With DFT-LDA, we obtain for Y4AlCl5 (P-1) a DOS within ~0.4 eV of E$_F$ of 0.394 states/eV per atom. Calculations on the (10-10) AuSn$_2$Sb surface (No. 166) (7.3 Å film) with HSE06 hybrid DFT (remark: doubtful: it includes the strain energy of another functional's geometry) yield a surface energy σ of 0.32 J/m^2. Calculations on a manganese substitutional on tungsten (Mn$_{W}$) (site 1 of 2) in Ta$_3$W$_2$Mo$_2$P$_7$ (No. 156) (1 in 6) with mBEEF (remark: doubtful: it includes the strain energy of another functional's geometry) yield a substitution energy E$_{sub}$ of 0.71 eV. Calculations on the neutral zinc vacancy (V$_{Zn}$) (site 1 of 3) in Pt$_2$Cu$_3$Zn$_3$ (No. 47) (32-atom cell, from the pure elements) with r2SCAN meta-GGA yield an E$_{form}$ of 1.57 eV. Calculations on a titanium substitutional on indium (Ti$_{In}$) in a sheet of InSbSe$_3$ (1 in 4) with TPSS (remark: doubtful: the moment doesn't fit the electron count, so bands are partly filled on this k-mesh) yield a total magnetization of the cell of 0.778 μB and a maximum local spin moment of 0.579 μB. With DFT-LDA, we obtain for the (010) Au$_2$GaSn$_2$ surface (No. 36) (13.0 Å film) an electron work function of 4.28 eV. Calculations on neutral antisite tin on the nickel sublattice (Sn$_{Ni}$) in Ni$_2$AuSn$_4$ (No. 166) (28-atom cell) with DFT (PBEsol) yield a DOS within ~0.4 eV of E$_F$ of 0.378 states/eV per atom. With DFT (PBEsol), we obtain for P substituting for Se (site 1 of 2) in a sheet of ZrSe2I2 (1 in 12) (remark: doubtful) a conduction band minimum below the vacuum level of 5.02 eV. Calculations on the (110) Ru$_4$CuAl$_5$ surface (No. 123) (8.5 Å film) with HSE06 hybrid DFT yield a DOS within ~0.2 eV of E$_F$ of 0.411 states/eV per atom. With HSE06 hybrid DFT, we obtain for the neutral oxygen vacancy (V$_{O}$) (next to 4 La) in La$_3$Y$_2$LuO$_9$ (No. 156) (45-atom cell, from the pure elements) (remark: doubtful: it includes the strain energy of another functional's geometry) an E$_{form}$ of 6.62 eV. With DFT (PBEsol), we obtain for a nickel substitutional on palladium (Ni$_{Pd}$) (12-fold site) in Pd$_5$AgSi (No. 123) (1 in 20) a DOS within ~0.4 eV of E$_F$ of 0.678 states/eV per atom. Calculations on Y2N (R-3m) with r2SCAN meta-GGA yield a DOS within ~0.2 eV of E$_F$ of 0.646 states/eV per atom and a mean Fermi velocity ⟨v$_F$⟩ of 3.484 10⁵ m/s. With vdW-DF-cx, we obtain for IrCo5Al6 (Cmmm) (remark: doubtful: it includes the strain energy of another functional's geometry) a ΔE$_f$ of -0.64 eV per atom. With r²SCAN+D4, we obtain for the (100) anti-K2NiF4-type K$_4$OBr$_2$ surface (5.1 Å film) a surface energy σ of 0.22 J/m^2. Calculations on the (001) Ca$_2$W$_2$N$_5$ surface (No. 12) (5.7 Å film) with DFT (PBEsol) (remark: doubtful) yield an electron work function of 2.60 eV. With r2SCAN meta-GGA, we obtain for the (11-20) Ru$_2$CoNi$_2$Al$_3$ surface (No. 160) (6.1 Å film) an electron work function of 4.81 eV. Calculations on the (100) surface of MgTi2Ga2 (P4/mbm) (10.4 Å film) with r2SCAN meta-GGA yield a mean nearest-neighbour distance of 2.618 Å, a separation of the film's two opposite outermost atomic planes of 9.024 Å and a minimum nearest-neighbour distance of 2.484 Å. Calculations on neutral antisite zirconium on the germanium sublattice (Zr$_{Ge}$) in Zr$_5$Ge$_3$N (No. 193) (36-atom cell) with HISS yield a DOS within ~0.4 eV of E$_F$ of 0.372 states/eV per atom. With HSE06 hybrid DFT, we obtain for the (100) Sc$_3$Pd$_7$ surface (No. 12) (14.1 Å film) (remark: doubtful: it includes the strain energy of another functional's geometry) a surface energy σ of 1.48 J/m^2. Calculations on Ba2La6Te5S3 (Imm2) with DFT (PBEsol) yield a ρ of 6.090 g/cm³, a mean nearest-neighbour distance of 3.043 Å, a lattice parameter a of 8.894 Å, a b-axis length of 8.973 Å, a cell length c of 12.59 Å and an average distance from Te to its 6 nearest neighbors of 3.195 Å. With HISS, we obtain for the (110) surface of SrZrPt2 (P4/mmm) (4.8 Å film) a calculated electronic band gap of 0.00 eV. Calculations on a gallium substitutional on aluminum (Ga$_{Al}$) (next to 6 Al and 6 Cu) in NiCu$_2$Al$_2$ (No. 160) (1 in 14) with r2SCAN meta-GGA yield a substitution energy E$_{sub}$ of 0.22 eV. Calculations on the neutral tin vacancy (V$_{Sn}$) (6-fold site) in KNaSn$_2$Cl$_6$ (No. 146) (40-atom cell, from the pure elements) with r2SCAN meta-GGA (remark: doubtful: it includes the strain energy of another functional's geometry) yield an E$_{form}$ of 1.88 eV. In the lab, NiTi (P21/m) shows a volume of 13.64 Å³/atom (diffraction). With DFT (PBEsol), we obtain for NiTi (No. 139) an average volume per atom of 13.1 Å³ per atom. Calculations on a fluorine substitutional on boron (F$_{B}$) in Ba$_2$Pd$_6$BAs (No. 166) (1 in 4) with r²SCAN+D3(BJ)-ATM yield a DOS within ~0.4 eV of E$_F$ of 0.453 states/eV per atom. With DFT (PBEsol), we obtain for a mercury substitutional on gallium (Hg$_{Ga}$) in Ti$_3$Cu$_2$Ga (No. 123) (1 in 4) a DOS within ~0.4 eV of E$_F$ of 1.116 states/eV per atom. With r²SCAN+D3(BJ)-ATM+SOC, we obtain for YAuSi (No. 186) (remark: doubtful) a DOS within ~0.2 eV of E$_F$ of 0.402 states/eV per atom. Calculations on V$_4$AlSe$_8$ (No. 216) with HSE06 hybrid DFT yield a DOS within ~0.4 eV of E$_F$ of 0.219 states/eV per atom, a spin polarization near E$_F$ of 60.09 % and a maximum local spin moment of 1.493 μB. With HISS, we obtain for La$_4$Zn$_3$Ga (No. 166) a DOS within ~0.2 eV of E$_F$ of 0.904 states/eV per atom. Calculations on Cu2InAlSSe3 (P1) with HSE06 hybrid DFT yield a calculated largest energy gap near the Fermi level of 1.633 eV and a calculated energy gap between occupied and unoccupied states of 1.633 eV. Calculations on the (100) HfNiGe surface (No. 62) (6.4 Å film) with r2SCAN meta-GGA yield a DOS within ~0.2 eV of E$_F$ of 0.536 states/eV per atom. Calculations on a germanium substitutional on carbon (Ge$_{C}$) (site 4 of 4) in TiSi$_6$C$_7$ (No. 44) (7.14% Ge) with HISS yield a calculated largest energy gap near the Fermi level of 0.849 eV and a calculated energy gap between occupied and unoccupied states of 0.849 eV.